First-principles data

Crystal & Space group & Case & experiment & Method & Result \\
\hline
trigonal Te & P3121 & interstitial Zn & - & r2SCAN+rVV10, against HSE06's band edges & defect donor level below the conduction band edge 0.18 eV; depth ΔE of the deepest defect level from the closer of E$_{c}$ and E$_{v}$ 0.18 eV \\
HfB$_{12}$ & Fm-3m, No. 225 & - & - & the RPA on the rivals' mixture (on r2SCAN's orbitals) & RPA energy with respect to decomposition products 60 meV/atom \\
Bi3AsTe6 & R3m & (10-17) surface & - & r2SCAN+rVV10 & surface energy γ 0.40 J/m^2 \\
AgCr5S8 & P21/m & - & - & HSE06 & computed direct band gap 1.38 eV \\
tetragonal Sr$_{2}$MgWO$_{6}$ & - & - & - & G0W0@r2SCAN (with r2SCAN's spin-orbit coupling added) & computed spin-orbit-corrected G0W0 minimum direct gap 5.07 eV; computed E$_{g}$,dir − E$_{g}$ (G0W0+SOC) 0.02 eV \\
Sn$_{3}$WO$_{6}$ & C2/c, No. 15 & - & - & HSE06 & formation enthalpy -1.42 eV atom⁻¹ \\
ZnAl$_{2}$Se$_{2}$S$_{2}$ & C2, No. 5 & - & - & r2SCAN, without spin-orbit coupling, over all directions & electron effective mass m* 0.31 m₀ \\
SmHfF$_{7}$ & P2$_{1}$, No. 4 & - & - & r2SCAN & V/N 16.1 Å3/atom \\
Rb2BaTa2O7 & I4/mmm & - & - & LDA & V/N 14.7 Å3/atom \\
Zr$_{2}$V$_{3}$Si$_{4}$ & P2$_{1}$/c, No. 14 & (101) surface plane & - & r2SCAN & surface energy γ 2.48 J/m^2 \\
WPt$_{8}$ & I4/mmm, No. 139 & - & - & r2SCAN & formation enthalpy -0.21 eV atom⁻¹ \\
Zn$_{2}$Fe(PO$_{4}$)$_{2}$ & P-3, No. 147 & - & - & a learned potential, harmonic, on a structure that the potential relaxed and DFT didn't & lowest zone-center optical phonon frequency (MLIP, imaginary shown as negative) 96 cm^-1; ML-potential frequency of the top Gamma-point phonon excluding the LO shift 1238 cm^-1; lowest vibrational wavenumber among modes that double the unit cell (machine-learned force field, negative when imaginary) 47 cm^-1; most negative phonon frequency (MLIP, 0 if no imaginary modes) 0 cm^-1; maximum phonon frequency (machine-learning potential) 1305 cm^-1; first moment of the normalised phonon DOS from a machine-learned potential 470 cm^-1 \\
Bi$_{2}$MgO$_{5}$ & Pbca, No. 61 & N$_{O}$ & - & r2SCAN, against HSE06's band edges & defect donor level below the conduction band edge 0.07 eV; depth ΔE of the deepest defect level from the closer of E$_{c}$ and E$_{v}$ 0.73 eV \\
Ag$_{16}$CuHg$_{7}$Si$_{8}$O$_{32}$ & P2, No. 3 & - & - & HSE06 & computed direct band gap 1.72 eV \\
Cs2AsCl5 & I4mm & - & - & HSE06 & computed E$_{gap}$ 4.07 eV \\
zinc-blende GaSb & F-43m & - & - & r2SCAN+rVV10 & V/N 28.5 Å3/atom \\
Pt$_{2}$Ag$_{3}$ & R-3m, No. 166 & (0001) surface plane & - & the study of adsorption in BEEF-vdW (on RPBE's structures) & standard deviation σ$_{BEEF}$ of the binding energy of adsorbed CO 0.12 eV \\
Ga$_{8}$Sn & I4/mmm, No. 139 & - & - & PBEsol & net magnetization 0.00 μB/atom \\
HfTiInN & P-3m1 & (01-11) surface & - & r2SCAN+rVV10 & work function 4.02 eV \\
LiMo$_{6}$S$_{8}$ & R-3, No. 148 & (11-20) surface plane & - & r2SCAN & work function 5.39 eV \\
Ru$_{5}$CuAl$_{6}$ & Immm, No. 71 & (123) surface plane & - & RPBE & work function 4.59 eV \\
Zr$_{4}$GeC$_{2}$ & Cmcm, No. 63 & (023) surface plane & - & r2SCAN+rVV10 & surface energy γ 2.21 J/m^2 \\
AgZnInTe3 & C2221 & no spin & - & r2SCAN+rVV10 & V/N 31.6 Å3/atom \\
Ni$_{7}$PdSi$_{8}$ & P-1, No. 2 & dilute Fe impurity & - & r2SCAN & solution energy of Fe -0.60 eV; heat of solution of iron at its solubility limit 0.04 eV; ΔV per Fe atom -6.8 Å^3 \\
Ca$_{2}$V$_{2}$O$_{7}$ & P-1, No. 2 & - & formation enthalpy -3083 kJ/mol (298 K, Kubaschewski's thermochemical tables) & HSEsol & formation enthalpy -2.92 eV atom⁻¹ \\
RbTi2OSe2 & P4/mmm & - & - & r2SCAN & net magnetization 0.00 μB/atom \\
W$_{7}$Mo$_{24}$Zn & Fm-3m, No. 225 & - & - & r2SCAN & bulk modulus 276 GPa \\
ThS & Fm-3m & - & volume 22.80 Å³/atom (diffraction) & r2SCAN & V/N 23.4 Å3/atom \\
Mg$_{2}$HgTe$_{3}$ & Cmc2$_{1}$, No. 36 & - & - & r2SCAN+rVV10 & net magnetization 0.00 μB/atom \\
GaSiO$_{3}$ & I4$_{1}$/a, No. 88 & - & - & r2SCAN+rVV10 & net magnetization 0.00 μB/atom \\
InGaTe & P21/m & - & - & r2SCAN & elastic shear modulus 17 GPa; Young's modulus E 44 GPa \\
KLaCr$_{2}$O$_{8}$ & P2$_{1}$/c, No. 14 & species: O2 & - & r2SCAN+U & O$_{2}$ release energy 1.92 eV per molecule; relative mass loss Δm/m$_{0}$ for the first O$_{2}$ release step 8.8 % \\